Simulation summary

## orthorhombic Li5Sn (Cmcm)
DFT-PBE results
net moment: 0.00 μB/atom

## Mn3SeS2 (P-62m)
DFT (r2SCAN) results
volume: 17.9 Å³/atom

## orthorhombic Sr2Mn2O5 (Pbam)
r²SCAN+U results
volume: 12.6 Å³/atom
expt.: volume = 12.58 Å³/atom (diffraction)

## rhombohedral NdSmN2 (R-3m)
r²SCAN+rVV10 results
density: 8.08 g/cm³
energy above competing phases: 2 meV/atom